Simulation summary

With hybrid DFT (HSE06), we obtain for ordered InTe₀.₂₅Se₀.₇₅ [#160] a calculated minimum direct band gap of 1.10 eV.
Calculations on Ba₄Sr₃O₁₂ [#139] with hybrid DFT (HSE06) yield a calculated minimum direct band gap of 3.70 eV, a calculated Eg (with SOC) of 3.68 eV, a ρ of 5.35 g cm⁻³ and an energy relative to the most stable decomposition products of 34 meV per atom.
Calculations on epsilon-Bi₂O₃ with hybrid DFT (HSE06) yield a calculated minimum direct band gap of 3.28 eV. Experimentally, Bi2O3 (β, tetragonal, P-421c) has a band gap of 2.58 eV.
Calculations on Nb₇Cu₃O₁₉ [#167] with r2SCAN+U yield a calculated minimum direct band gap of 1.48 eV.
With hybrid DFT (HSE06), we obtain for Sr₁₂Tl₁₀O₁₇ [#12] a calculated minimum direct band gap of 2.95 eV and a ρ of 7.05 g cm⁻³.
Calculations on Y₂BaF₈ [#12] with hybrid DFT (HSE06) yield a calculated minimum direct band gap of 9.58 eV and a calculated Eg (with SOC) of 9.50 eV.
Calculations on RbSb [#19] with hybrid DFT (HSE06) yield a calculated minimum direct band gap of 1.13 eV and a calculated Eg (with SOC) of 1.09 eV. Experimentally, it has a band gap of 0.88 eV.
With hybrid DFT (HSE06), we obtain for GaAl3O6 [R3] a calculated minimum direct band gap of 6.91 eV. As measured, GaAl3O6 (alloy, R-3c) has a band gap of 7.88 eV (film, XPS energy-loss onset).
Calculations on brownmillerite In₂Sr₂O₅ with hybrid DFT (HSE06) yield a calculated minimum direct band gap of 2.31 eV.
With hybrid DFT (HSE06), we obtain for Mo₂NbKSe₆ [#189] a calculated minimum direct band gap of 1.36 eV and a calculated Eg (with SOC) of 1.25 eV.
Calculations on NaCaMg4Cr4Si5O20(AsO4) [I-4c2] with r2SCAN+U yield a calculated minimum direct band gap of 3.61 eV and a calculated Eg (with SOC) of 3.54 eV.
Calculations on lead-tin yellow type I (SnPb₂O₄) [#135] with hybrid DFT (HSE06) yield a calculated minimum direct band gap of 3.31 eV and a calculated Eg (with SOC) of 3.09 eV.